Calculated properties

Tl2MnSe4 (space group I-4c2) by r²SCAN -> magnetic moment 0.00 μ_B/atom
KMo2TeF5 (space group P4/mmm) by r²SCAN+U -> atomic volume 19.3 A^3/atom
NbMoH2 (space group Pmna), non-spin-polarized by r²SCAN -> compression modulus 210 GPa
ZnCoMoCl7 (space group Cmc2_1) by GGA-PBE -> highest magnetic moment on any atom 2.26 Bohr magnetons, saturation magnetisation μ_0M_s 0.00 T
Mg3Al2O6 (space group C2/m) by r²SCAN+U -> ρ_calc 3.65 g/cc
NaMgN (space group P-42_1m) by r²SCAN -> ρ_calc 2.51 g/cc, E_compound − E_competing phases 79 meV atom⁻¹, atomization energy per atom 2.98 eV atom⁻¹
Na2S (space group Pmm2) by r²SCAN -> atomic volume 23.9 A^3/atom; vs experiment: Na2S (Fm-3m): volume = 23.39 Å³/atom (diffraction)
Th2Be2C (space group R-3m) by r²SCAN -> magnetic moment 0.00 μ_B/atom
Ra2BaPoO6 (space group Fm-3m) by GGA-PBEsol -> enthalpy of formation -2.05 eV atom⁻¹
CaMoTeO6 (space group P-42_1m) by r²SCAN+U -> magnetic moment 0.00 μ_B/atom
Al2TiO5 (space group Cc) by r²SCAN+rVV10 -> magnetic moment 0.00 μ_B/atom
LiMnH3 (space group Pm-3m) by r²SCAN -> ρ_calc 2.62 g/cc, atomization energy per atom 2.51 eV atom⁻¹, N(E_F) 0.24 per eV per atom
GdCuF6 (space group I4/m) by r²SCAN -> enthalpy of formation -2.96 eV atom⁻¹
CsCoBr3 (space group P6_3/mmc) by GGA-PBE -> ρ_calc 4.37 g/cc, E_compound − E_competing phases 20 meV atom⁻¹, atomization energy per atom 2.92 eV atom⁻¹
TlNiF6 (space group P-1) by PBE+U -> enthalpy of formation -1.95 eV atom⁻¹
CaAgBi (space group P6_3mc) by r²SCAN -> enthalpy of formation -0.65 eV atom⁻¹
Y2MnSi2 (space group C2/m) by r²SCAN -> enthalpy of formation -0.78 eV atom⁻¹
double perovskite La2FeCrO6 (space group P2_1/c) by r²SCAN+U -> computed min. direct gap 2.01 eV
CdFeInS4 (space group P3m1) by r²SCAN -> highest magnetic moment on any atom 3.49 Bohr magnetons, saturation magnetisation μ_0M_s 0.00 T, ferromagnetic stabilization energy relative to the lowest competing magnetic order -276.4 meV per magnetic atom
Cr3ReB4 (space group Imm2) by GGA-PBE -> enthalpy of formation -0.44 eV atom⁻¹
CuAu3S2 (space group C2/m) by r²SCAN -> ρ_calc 8.95 g/cc, E_compound − E_competing phases 100 meV atom⁻¹, atomization energy per atom 3.40 eV atom⁻¹
NaMg(CN2)(N3) (space group P2_1/m) by r²SCAN -> ρ_calc 2.23 g/cc, E_compound − E_competing phases 51 meV atom⁻¹, atomization energy per atom 4.71 eV atom⁻¹
CoPd3Al6 (space group P3m1) by r²SCAN -> computed band gap 0.00 eV
CdCl2-type NiCl2 by r²SCAN -> ρ_calc 3.44 g/cc, E_compound − E_competing phases -374 meV atom⁻¹, atomization energy per atom 3.49 eV atom⁻¹; vs experiment: density = 3.56 g/cm³, cohesive energy = 3.37 eV per atom (heats of formation)
Mg4ZnO5 (space group R-3m) by r²SCANh -> enthalpy of formation -2.71 eV atom⁻¹
KPt2B (space group I4/mmm) by r²SCAN -> magnetic moment 0.00 μ_B/atom
Cs2Si2S5 (space group I-42m) by GGA-PBE -> magnetic moment 0.00 μ_B/atom
TiV2B6 (space group P6/mmm) by GGA-PBE -> enthalpy of formation -0.85 eV atom⁻¹
Cr2Re2Mn (space group I4/mmm) by GGA-PBE -> G 90 GPa, tensile modulus 241 GPa
Cs2Zn3O4 (space group Ibam) by HSE -> magnetic moment 0.00 μ_B/atom
CoF3 (space group Cmmm), transition: Néel by r²SCAN+U fit to orders -> θ_CW (fit to energies of magnetic configurations) -1000 K, spin-wave bandwidth from exchange constants fitted to magnetic orderings 114 meV, spin-wave velocity (total-energy mapping) 38.2 km s⁻¹
LiCa2Pt (space group Fm-3m) by r²SCAN -> atomic volume 22.9 A^3/atom